First-principles data

Compound	Space group	Case	Theory	Remark	Result	experimental value
Zr3PdNi3P4	Pm, #6	-	HSE06 hybrid DFT	doubtful: it includes the strain energy of another functional's geometry	formation energy from the elements -1.1 eV atom⁻¹	-
TlVF8	Amm2, #38	in the unit cell of TlNbF8	G0W0+BSE	-	binding energy of the lowest zero-momentum exciton 2.468 eV	-
VNi2Te6	C2/m, #12	-	r²SCAN+D3(BJ)	-	calculated band-gap energy 0.0 eV	-
VAu3	Pm-3m, #221	FM configuration	HSE06 hybrid DFT	-	electronic density of states near the Fermi level (within about 0.4 eV) 0.387 states/eV per atom; spin polarization near the Fermi level 4.82 %; maximum atom-resolved spin moment 2.648 μ_B	-
Pd3Ag2Pb	Cmmm, #65	-	r2SCAN meta-GGA	-	crystal density 12.02 g/cm^3; mean nearest-neighbour (NN) spacing 2.806 Å; a-axis lattice constant 4.264 Å; cell parameter along the b axis 12.54 Å; cell parameter along the c axis 3.836 Å; average Pb-site bond length (12 nearest neighbors) 2.913 Å	-
Al6AsP5	Cm	+2% uniaxial strain along [001]	PET-MAD-S 1.6 (machine-learned potential)	-	volume per atom 21 Å3/atom	-
Mg2Ti4CN	P-3m1, #164	-	r2SCAN meta-GGA	-	electronic density of states near the Fermi level (within about 0.2 eV) 0.606 states/eV per atom	-
In2BPAs2	Pm, #6	-	PET-OMAD-S (machine-learned potential)	-	B0 60 GPa	-
Li2GeO3	Imm2	-	r2SCAN meta-GGA	-	hole eff. mass (directional harmonic avg.) 2.193 m0	-
LuGa2Al2	I4/mmm, #139	-	r2SCAN meta-GGA	doubtful	cell parameter along the c axis 11.12 Å	-
C7H4F2Se	P21/m	-	r²SCAN+D3(BJ)	doubtful	electron effective mass m* 1.62 m0	-
HfNiC2	P4/nmm, #129	-	HSE06 hybrid DFT	-	formation energy from the elements -0.3 eV atom⁻¹	-
TiPtCo2	P21/m, #11	-	BEEF-vdW	-	electronic density of states near the Fermi level (within about 0.2 eV) 0.959 states/eV per atom; spin polarization near the Fermi level -44.38 %; maximum atom-resolved spin moment 1.317 μ_B	-
CoAg2Cu	P4/mmm, #123	-	DFT (PBEsol)	-	single-crystal elastic constant C33 173.4 GPa; single-crystal elastic constant C44 74.45 GPa; maximum atom-resolved spin moment 1.742 μ_B; polycrystalline Poisson's ratio ν (Hill average) 0.349; polycrystalline longitudinal sound velocity 4.584 km/s; transverse acoustic velocity vT in polycrystalline form 2.207 km/s	-
Ta2TiSiC4	P3m1, #156	-2% (10-10) biaxial strain	vdW-DF-C09	-	electronic density of states near the Fermi level (within about 0.2 eV) 0.412 states/eV per atom	-
NbSeSH	R3m, #160	under uniaxial strain of -4.5% in the [11-20] direction	DD-r²SCANH	-	calculated band-gap energy 2.2 eV	-
VWRh10	Imm2	-	DFT (PBEsol)	-	volume per atom 14 Å3/atom	-
HfAg4Zn	F-43m	-	HSE06 hybrid DFT	doubtful: it includes the strain energy of another functional's geometry	formation energy from the elements 0.2 eV atom⁻¹	-
ordered PbSi0.25Ge0.75	Pmm2, #25	-	SevenNet-l3i5 (machine-learned potential)	doubtful: it relaxed to a cell whose proportions differ from the given one's by over 8%	formation energy from the elements 0.2 eV atom⁻¹	-
Hg3GeO4	P1, #1	-	r²SCAN+rVV10	-	electron effective mass m* 0.58 m0	-
ordered Sn0.5Ge0.5SSe	Cm, #8	-	AK13	doubtful	electron effective mass m* 0.58 m0	-
MgHf2Ni4Al	P-3m1, #164	+1% (10-10) biaxial strain	HSE06 hybrid DFT	-	calculated band-gap energy 0.0 eV	-
Nb3Co8Pt	P3m1	at 12 GPa	DFT (PBEsol)	-	magnetic moment 0.1 μ_B/atom	-
Au2Ag2Ga	P4/mbm, #127	-	r2SCAN meta-GGA	-	volume per atom 19 Å3/atom	-
Ta2TiNb12	I4/m	-1.5% uniaxial strain along [001]	r2SCAN meta-GGA	-	a-axis lattice constant 7.412 Å; cell parameter along the c axis 9.759 Å; crystal density 9.444 g/cm^3; mean nearest-neighbour (NN) spacing 2.823 Å; shortest Ta nearest-neighbour distance 2.864 Å; longest Ta bond length in the first coordination shell 2.883 Å	-
Cd8Ge	I4/mmm, #139	-	r²SCAN+rVV10+SOC	-	electronic density of states near the Fermi level (within about 0.2 eV) 0.272 states/eV per atom	-
ordered CuIn0.5Ga0.5Te2	I-42m, #121	-	HSE06 hybrid DFT	-	calculated lowest direct bandgap 0.803 eV	CuIn0.5Ga0.5Te2 (alloy, I-42d): band gap = 1.27 eV (film, optical absorption)
Sn3C6Si5	R3m	-	DFT-LDA	-	calculated band-gap energy 0.0 eV	-
CoCu	P-3m1, #164	at 15 GPa	LDA+SOC	-	electronic density of states near the Fermi level (within about 0.2 eV) 0.782 states/eV per atom; maximum atom-resolved spin moment 1.490 μ_B; maximum magnitude of the site-projected orbital moment 0.059 μ_B	-
R-phase NiTi	P-3, #147	under uniaxial strain of -1% in the [0001] direction	HSE06 hybrid DFT	doubtful: the cell may not be fully relaxed	volume per atom 13 Å3/atom	unstrained NiTi (P-3): volume = 13.66 Å³/atom (diffraction)
PbGeSeO6	P312, #149	-	r2SCAN meta-GGA	-	formation energy from the elements -1.2 eV atom⁻¹	-
Sn3Ge3SeS3Te2	P1, #1	ordering with P1 symmetry, 38% of pairs unlike	HSE06 hybrid DFT	doubtful: it includes the strain energy of another functional's geometry	E − E(Cm ordering) 0.992 meV atom⁻¹	-